DFT results

At the MACE-MPA-0 (machine-learned potential) level, Mg3Cu5S7Se in No. 156 shows a formation energy from the elements of -0.58 eV per atom.
According to PET-OMAD-S (machine-learned potential), NaZnP in No. 129 (-3% uniaxial strain along [001]) has an energy difference ΔE with respect to the unstrained lattice of 3.640 meV per atom and a uniaxial stress (+ tensile, − compressive) of -2.180 GPa.
In the lab, SiO2 (P42/mnm) at ambient pressure shows a volume of 7.75 Å³/atom (diffraction). According to rigid-ion Morse (force field), rutile-type silica (at 6 GPa) has a cell volume per atom of 8.2 Å³/atom.
According to SevenNet-0 (machine-learned potential), NbWV2O8 in Cmm2 (remark: doubtful: it relaxed to a cell whose proportions differ from the given one's by over 8%) has a compression modulus of 201 GPa.
At the PBEsol level, a nanosheet of AlCl3 (aluminum chloride) shows a calculated minimum direct energy gap of 5.415 eV.
At the PBE+U level, BaYFe4O7 in No. 1 shows a net magnetization of 0.08 μB per atom.
According to SevenNet-l3i5 (machine-learned potential), LaLuAl2O6 in No. 164 (remark: without LO-TO splitting) has a highest-frequency Γ mode without LO–TO splitting of 810 cm-1.
When Cu (Fm-3m) is measured, the Debye temperature is 342 K (value at absolute zero). At the PBE level, hcp copper shows an elastic Debye temperature θ_D of 346.7 K.
According to HSE06, a nanosheet of GeSb2Te4 (GST124) (remark: doubtful: the step to a band edge, which was taken from another method's bands, may not hold here) has an ionization potential (IP) of 4.59 eV.
According to HSE06@PBE, ordered BaZr0.5Hf0.5O3 in No. 123 (on the lattice of Pb2ZrHfO6) has a calculated minimum direct energy gap of 5.385 eV.
When VO2 (P21/c) is measured, the volume is 9.84 Å³/atom (diffraction). At the SevenNet-l3i5 (machine-learned potential) level, VO2 in Imma shows a cell volume per atom of 16.7 Å³/atom.
At the LDA level, a sheet of NbSe2 shows a workfunction of 5.18 eV.
According to vdW-DF-cx, monoclinic InSe in C2/m (+3.6% biaxial strain in the (001) plane) has a cell volume per atom of 26.5 Å³/atom.
At the r2SCAN level, Ta (tantalum) in No. 229 (at 6 GPa) shows a density of states N(E) averaged over approximately E_F ± 0.2 eV of 1.226 states/eV per atom and an average electron speed at the Fermi level of 6.340 10⁵ m/s.
At the LDA level, CdI2-type tin diselenide (+5.4% shear strain between [1-100] and [0001]) (remark: without LO-TO splitting) shows a highest-frequency Γ mode without LO–TO splitting of 243 cm-1.
At the SevenNet-l3i5+D3(BJ) (machine-learned potential) level, ordered Cd0.5Zn0.5Se0.5Te0.5 in No. 25 (-2.4% biaxial strain in the (100) plane) (remark: without LO-TO splitting) shows a highest-frequency Γ mode without LO–TO splitting of 201 cm-1.
According to MACE-MPA-0 (machine-learned potential), Ce2MnN2Cl2 in No. 139 has a shear modulus (VRH average) of 35.57 GPa, an isotropic Young's modulus in the Voigt–Reuss–Hill (VRH) scheme of 89.70 GPa, a C11 of 159.5 GPa, a C12 of 60.06 GPa, a C13 of 37.89 GPa and a C33 of 57.20 GPa.
At the PW91 level, Mn2CoAuP2 in Pmn21 shows a net magnetization of 1.22 μB per atom.
At the HSE06 level, ordered CdSe0.25S0.25Te0.5 in No. 6 (+2.4% biaxial strain in the (001) plane, other dimensions held) shows a calculated bandgap of 0.54 eV.
According to PBE, a nanosheet of Bi3SbS3Te3 (-2% biaxial strain in its plane) has a nearest-neighbor distance averaged over all atoms of 2.904 Å, a geometric thickness (center to center of the outermost atoms) of 7.359 Å, a minimum first-shell distance around Te of 2.986 Å and a d_max from Te to its first coordination shell of 3.041 Å.
According to rev-vdW-DF2, PbO (lead(II) oxide) in No. 64 has a m_h* (harmonic average over directions) of 2.679 m_e.
According to GW (G0W0@PBEsol), ordered Ge0.25Si0.75C in No. 156 (-1.5% biaxial strain in the (0001) plane) has a calculated minimum direct energy gap of 4.216 eV.
At the PBE level, In2GaAs3 in P63mc (+0.5% biaxial strain in the (0001) plane) shows a strain component in the direction normal to (0001) of -0.221 %.
According to PBE+D3(BJ), ordered InSe0.5S0.5 in No. 6 (-1.2% biaxial strain in the (001) plane) has a unit-cell edge length a of 6.769 Å, a lattice constant b of 3.912 Å, a lattice constant c of 16.68 Å, a crystallographic density D_x of 5.166 g cm⁻³, a nearest-neighbor distance averaged over all atoms of 2.573 Å and a minimum first-shell distance around S of 2.530 Å.